First-principles data

formula; symmetry; case; observed; theory; remark; result
InAl2NP2; Imm2; +1.5% biaxial strain in the (001) plane; -; r2SCAN meta-GGA; -; "lattice constant a 3.826 Å; lattice constant b 11.23 Å; lattice constant c 5.165 Å; density 3.664 g/cm³; mean distance to the nearest neighbour 2.106 Å; shortest distance from P to its first shell of neighbours 2.362 Å"
Zn4SSe2Te; Pmm2; -; -; HSE06 hybrid DFT; -; "lattice constant a 4.070 Å; lattice constant b 4.071 Å; lattice constant c 11.44 Å; density 5.073 g/cm³; mean distance to the nearest neighbour 2.463 Å"
MgHgS₂; C2/m, monoclinic; -; -; GGA-PBEsol; -; "lattice constant a 6.820 Å; lattice constant b 3.937 Å; lattice constant c 7.461 Å; density 5.030 g/cm³; mean distance to the nearest neighbour 2.378 Å; mean distance from Hg to its 2 nearest neighbours 2.306 Å"
V₆SiAs; Pm3̄, cubic; -; -; r2SCAN meta-GGA; -; "lattice constant a 4.693 Å; density 6.565 g/cm³; mean distance to the nearest neighbour 2.379 Å"
FeAuF₆; R3̄, rhombohedral; -; -; HSE06 hybrid DFT; -; "lattice constant a 5.390 Å; lattice constant c 13.91 Å; density 5.220 g/cm³; mean distance to the nearest neighbour 1.944 Å; shortest distance from Fe to its first shell of neighbours 1.923 Å; longest distance from Fe to its first shell of neighbours 1.923 Å"
GeSe; Cmc2₁, orthorhombic; -; GeSe (orthorhombic, Pnma): density 5.52 g/cm³; r²SCAN+D3(BJ); -; "lattice constant a 3.612 Å; lattice constant b 13.99 Å; lattice constant c 4.166 Å; density 4.784 g/cm³; mean distance to the nearest neighbour 2.377 Å; mean distance from Ge to its 4 nearest neighbours 2.430 Å"
BaScAgS₂Se; Cmcm, orthorhombic; under 3 GPa; -; r2SCAN meta-GGA; -; "lattice constant a 3.997 Å; lattice constant b 13.60 Å; lattice constant c 10.09 Å; density 5.245 g/cm³; mean distance to the nearest neighbour 2.618 Å; shortest distance from Se to its first shell of neighbours 2.561 Å"
Hf2TiMnAl3; P6mm; -2% uniaxial strain along [11-20]; -; r2SCAN meta-GGA; doubtful; "lattice constant a 5.213 Å; lattice constant c 5.143 Å; density 7.513 g/cm³; mean distance to the nearest neighbour 2.656 Å; shortest distance from Hf to its first shell of neighbours 2.962 Å; longest distance from Hf to its first shell of neighbours 3.309 Å"
RbKAuAs; Ama2, orthorhombic; -; -; r2SCAN meta-GGA; -; "lattice constant a 6.401 Å; lattice constant b 7.664 Å; lattice constant c 10.21 Å; density 5.256 g/cm³; mean distance to the nearest neighbour 2.974 Å; shortest distance from Au to its first shell of neighbours 2.504 Å"
LiNbO3-type ZnTiO₃; R3c, rhombohedral; [0001] axis strained uniaxially by -4.5%; "unstrained ZnTiO3 (LiNbO3 type, R3c): a = 5.095, c = 13.718 Å; unstrained ZnTiO3 (R-3): density 5.16 g/cm³"; r2SCAN meta-GGA; -; "lattice constant a 5.140 Å; lattice constant c 13.13 Å; density 5.346 g/cm³; mean distance to the nearest neighbour 1.892 Å; shortest distance from Ti to its first shell of neighbours 1.866 Å; longest distance from Ti to its first shell of neighbours 1.866 Å"
In₆NP₂As₃; P3m1, trigonal; under biaxial strain of +1% in the (0001) plane; -; r2SCAN meta-GGA; -; "lattice constant a 4.189 Å; lattice constant c 20.26 Å; density 5.337 g/cm³; mean distance to the nearest neighbour 2.500 Å; shortest distance from In to its first shell of neighbours 2.164 Å; longest distance from In to its first shell of neighbours 2.638 Å"
CsKCd2As2; C2/m; -; -; GGA-PBEsol; -; "lattice constant a 7.812 Å; lattice constant b 4.534 Å; lattice constant c 10.70 Å; density 4.791 g/cm³; mean distance to the nearest neighbour 2.978 Å; mean distance from Cs to its 12 nearest neighbours 3.877 Å"
Sc₂CuGa₃; Pmm2, orthorhombic; -; -; r2SCAN meta-GGA; -; "lattice constant a 3.272 Å; lattice constant b 4.247 Å; lattice constant c 7.346 Å; density 5.900 g/cm³; mean distance to the nearest neighbour 2.580 Å; mean distance from Cu to its 3 nearest neighbours 2.401 Å"
LaNi₂P₂; I4/mmm, tetragonal; -; a = 4.01, c = 9.604 Å (295 K, X-ray diffraction); r2SCAN meta-GGA; -; "lattice constant a 3.991 Å; lattice constant c 9.693 Å; density 6.845 g/cm³; mean distance to the nearest neighbour 2.453 Å; shortest distance from Ni to its first shell of neighbours 2.289 Å; longest distance from Ni to its first shell of neighbours 2.289 Å"
Th₃N₄; R3̄m, rhombohedral; -; a = 3.87, c = 27.39 Å (hexagonal), density 10400 kg/m³ (hexagonal); GGA-PBEsol; -; "lattice constant a 3.854 Å; lattice constant c 26.92 Å; density 10.82 g/cm³; mean distance to the nearest neighbour 2.392 Å"
IrPdSi; F-43m; -; -; r2SCAN meta-GGA; -; "lattice constant a 5.634 Å; density 12.13 g/cm³; mean distance to the nearest neighbour 2.440 Å"